Calculated properties

Within PBEsol, NpAsS (P4/nmm) (+0.5% biaxial strain in the (001) plane) is found to have a magnetic moment of 1.20 μ_B/atom.
Within r2SCAN, Ni₄Pt₃ (Imm2) is found to have a magnetic moment of 0.61 μ_B/atom.
Within rSCAN, CrMn₂Pt (Fm3̄m) (remark: doubtful: the run may have ended in a false, metastable or unconverged electronic or spin state) is found to have a magnetic moment of 2.29 μ_B/atom.
Cu₂ZnTiTe₄ (Aem2) was studied in r2SCAN, where its magnetic moment equals 0.02 μ_B/atom.
Ca2Co3Zn (R-3m) (on the lattice of Ca2Rh3Zn) was studied in r2SCAN, where its magnetic moment equals 0.59 μ_B/atom.
TaCo₂ (Fd3̄m) was studied in optB88-vdW, where its magnetic moment equals 0.08 μ_B/atom.
Fe7Cu (Fm-3m) was studied in OFR2, where its magnetic moment equals 2.27 μ_B/atom.
Within vdW-DF-C09, L12 VPt₃ (remark: doubtful) is found to have a magnetic moment of 0.31 μ_B/atom. As measured, it has a saturation moment per atom of 0.025 μB (4.2 K, high-field magnetization to 150 kOe).
manganese(III) fluoride (Pm3̄m) (spins alternating (111) planes) was studied in vdW-DF-cx, where its magnetic moment equals 0.00 μ_B/atom.
Within AM05, CrRh₂S₄ (Fd3̄m) is found to have a magnetic moment of 0.00 μ_B/atom.
Mn6GaGe (P4/mmm) (+2% biaxial strain in the (100) plane, other dimensions held) was studied in HSEsol, where its magnetic moment equals 1.01 μ_B/atom.
Within rev-vdW-DF2, CrSb₃Se₆S₂ (C2/m) is found to have a magnetic moment of 0.15 μ_B/atom.
Ni₃Co (P6₃/mmc) was studied in PBEsol, where its magnetic moment equals 0.90 μ_B/atom. When Co0.25Ni0.75 (alloy, Fm-3m) is measured, the saturation moment per atom is 0.89 μB.
Within PBEsol, Ni2Co7 (Immm) (+1% biaxial strain in the (100) plane) is found to have a magnetic moment of 1.41 μ_B/atom.
Within PBEsol, Rh₃Cu₂Ag₂ (Amm2) is found to have a magnetic moment of 0.04 μ_B/atom.
Within PBEsol+SOC, 2H delafossite cuprous chromite (spins parallel) is found to have a magnetic moment of 0.75 μ_B/atom.